Computed values

When Ag2InAlS2TeSe (P1) is calculated with PET-MAD-S 1.6 (machine-learned potential) (remark: without LO-TO splitting), the highest phonon wavenumber at q = 0 (without LO–TO splitting) is 431 1/cm. We ran MACE-MPA-0 (machine-learned potential) on Co2PdFe4 (I4mm) (remark: without LO-TO splitting) and found that its highest phonon wavenumber at q = 0 (without LO–TO splitting) is 246 1/cm. We ran GGA-PBEsol on Ag4CuAl3 (P2/m) (remark: without LO-TO splitting) and found that its highest phonon wavenumber at q = 0 (without LO–TO splitting) is 281 1/cm. We ran PET-OMat-S+D3(BJ) (machine-learned potential) on C10H8Br2Fe (P21) (at 1 GPa) (remark: without LO-TO splitting) and found that its highest phonon wavenumber at q = 0 (without LO–TO splitting) is 3202 1/cm. In experiments on C10H8Br2Fe (P21) at ambient pressure, the highest zone-centre phonon is 3110 cm⁻¹ (powder, 295 K, FTIR in KBr pellet). When Ca3Hg2As4 (C2/m) is calculated with GGA-PBEsol (remark: without LO-TO splitting), the highest phonon wavenumber at q = 0 (without LO–TO splitting) is 221 1/cm. When YAgCuPb (F-43m) is calculated with WC (remark: without LO-TO splitting), the highest phonon wavenumber at q = 0 (without LO–TO splitting) is 157 1/cm. When GdPtPO (P4/nmm) is calculated with SevenNet-0 (machine-learned potential) (remark: doubtful: it relaxed to a cell whose proportions differ from the given one's by over 8%; without LO-TO splitting), the highest phonon wavenumber at q = 0 (without LO–TO splitting) is 429 1/cm. We ran rigid-ion Morse (force field) on NiGeO3 (R-3) (remark: without LO-TO splitting) and found that its highest phonon wavenumber at q = 0 (without LO–TO splitting) is 869 1/cm. When CsPdO6Br (P312) is calculated with SevenNet-l3i5 (machine-learned potential) (remark: without LO-TO splitting), the highest phonon wavenumber at q = 0 (without LO–TO splitting) is 631 1/cm. We ran PET-OMat-S (machine-learned potential) on CoNiB2 (Amm2) (remark: without LO-TO splitting) and found that its highest phonon wavenumber at q = 0 (without LO–TO splitting) is 724 1/cm. When Sn2S2SeTe (P21/m) is calculated with PET-OMat-S (machine-learned potential) (remark: doubtful: it relaxed to a cell whose proportions differ from the given one's by over 8%; without LO-TO splitting), the highest phonon wavenumber at q = 0 (without LO–TO splitting) is 291 1/cm. When YPdSn2 (P4/nmm) is calculated with PET-OMat-S (machine-learned potential) (remark: without LO-TO splitting), the highest phonon wavenumber at q = 0 (without LO–TO splitting) is 170 1/cm. When SnGe4Pb (P3m1) is calculated with PET-OMAD-S (machine-learned potential) (remark: without LO-TO splitting), the highest phonon wavenumber at q = 0 (without LO–TO splitting) is 248 1/cm. We ran PET-OMat-S (machine-learned potential) on ReNi7 (P-6m2) (remark: without LO-TO splitting) and found that its highest phonon wavenumber at q = 0 (without LO–TO splitting) is 289 1/cm. When InF3 (R-3c) is calculated with GGA-PBEsol (remark: without LO-TO splitting), the highest phonon wavenumber at q = 0 (without LO–TO splitting) is 585 1/cm. When Li2SnO3 (Cmc21) is calculated with MACE-MPA-0 (machine-learned potential) (remark: without LO-TO splitting), the highest phonon wavenumber at q = 0 (without LO–TO splitting) is 627 1/cm.